NbHf3O8 (Amm2, no. 38), (001) in-plane biaxial strain of +1.5%
functional: PBE
lattice parameter a: 3.650 Å
b lattice parameter: 7.298 Å
c lattice constant: 10.38 Å
mass per unit volume: 9.083 g/cc
mean nearest-neighbour (NN) spacing: 2.069 Å
shortest bond length from O to its first coordination sphere: 2.044 Å

cubic perovskite CaCsF3
functional: PBEsol
lattice parameter a: 4.498 Å
mass per unit volume: 4.197 g/cc
mean nearest-neighbour (NN) spacing: 2.435 Å
shortest bond length from F to its first coordination sphere: 2.249 Å
longest F bond length in the first coordination shell: 2.249 Å
measured: a = 4.522 Å (perovskite)

CuAl2 (I4/mmm, no. 139), at a pressure of 9 GPa
functional: PBEsol
lattice parameter a: 2.698 Å
c lattice constant: 10.94 Å
mass per unit volume: 4.902 g/cc
mean nearest-neighbour (NN) spacing: 2.555 Å
shortest bond length from Al to its first coordination sphere: 2.555 Å
longest Al bond length in the first coordination shell: 2.816 Å
measured: CuAl2 (θ', I4/mmm) at ambient pressure: a = 4.04, c = 5.8 Å; CuAl2 (θ, I4/mcm) at ambient pressure: density 4.27 g/cm³

Sn2NiBa2O7 (P1, no. 1)
functional: PBE+U
lattice parameter a: 5.870 Å
b lattice parameter: 8.656 Å
c lattice constant: 8.813 Å

Fe2BiLaO6 (R3, no. 146)
functional: r²SCAN
lattice parameter a: 5.605 Å
c lattice constant: 13.70 Å
mass per unit volume: 7.429 g/cc
mean nearest-neighbour (NN) spacing: 2.050 Å
shortest bond length from Bi to its first coordination sphere: 2.332 Å
longest Bi bond length in the first coordination shell: 2.426 Å

Ru3WO8 (P2/m, no. 10)
functional: r²SCAN
lattice parameter a: 4.583 Å
b lattice parameter: 3.055 Å
c lattice constant: 9.207 Å
mass per unit volume: 7.923 g/cc
mean nearest-neighbour (NN) spacing: 1.932 Å
lattice parameter β (conventional cell): 90.53 degrees

Zr2CoNaF11 (C2/m, no. 12)
functional: PBEsol
lattice parameter a: 9.087 Å
b lattice parameter: 6.713 Å
c lattice constant: 7.753 Å
mass per unit volume: 3.704 g/cc
mean nearest-neighbour (NN) spacing: 2.035 Å
lattice parameter β (conventional cell): 116.2 degrees
measured: a = 9.037, b = 6.7, c = 7.725 Å (diffraction, on the paper's own axes)

Cr4TaHf (P6_3/mmc, no. 194)
functional: PBE
lattice parameter a: 4.956 Å
c lattice constant: 16.16 Å

SnNi2Hf2 (P4/mbm, no. 127), uniaxial strain ε = -0.5% along [001]
functional: PBE
lattice parameter a: 7.094 Å
c lattice constant: 3.371 Å
mass per unit volume: 11.61 g/cc
mean nearest-neighbour (NN) spacing: 2.643 Å
shortest bond length from Ni to its first coordination sphere: 2.523 Å
longest Ni bond length in the first coordination shell: 2.801 Å

Zr6FeTe2 (P-62m)
functional: PBEsol
lattice parameter a: 7.738 Å
c lattice constant: 3.558 Å
mass per unit volume: 7.725 g/cc
mean nearest-neighbour (NN) spacing: 2.781 Å
shortest bond length from Te to its first coordination sphere: 2.952 Å
longest Te bond length in the first coordination shell: 3.011 Å
measured: a = 7.757, c = 3.625 Å (powder XRD)

TiMoS4 (P-6m2), at 6 GPa
functional: PBE+D3(BJ)
lattice parameter a: 3.162 Å
c lattice constant: 11.24 Å
mass per unit volume: 4.640 g/cc
mean nearest-neighbour (NN) spacing: 2.385 Å
shortest bond length from Ti to its first coordination sphere: 2.378 Å
longest Ti bond length in the first coordination shell: 2.378 Å

WHfLi2O6 (C2, no. 5)
functional: PBE
lattice parameter a: 5.120 Å
b lattice parameter: 9.791 Å
c lattice constant: 5.130 Å
mass per unit volume: 6.220 g/cc
mean nearest-neighbour (NN) spacing: 1.979 Å
lattice parameter β (conventional cell): 101.4 degrees